Calculated properties

Sc4IrNi2Zn (R-3m), under uniaxial strain of -1% in the [1-100] direction | r²SCAN | volume 17 Å³/atom
ZnTe (R3m) | optB88-vdW | bulk elastic modulus 53 GPa [experiment: ZnTe (F-43m): bulk modulus 51 GPa]
TiNbSb (I4mm) | HSEsol+SOC | DOS within ~0.2 eV of EF 0.407 states/eV per atom | average Fermi velocity 5.095 10⁵ m/s
ordered Sb2S0.5Se2.5 (C2/m), (001)-plane biaxial strain: -3.6%, cell clamped out of plane | r²SCAN | calculated band gap Eg 0.0 eV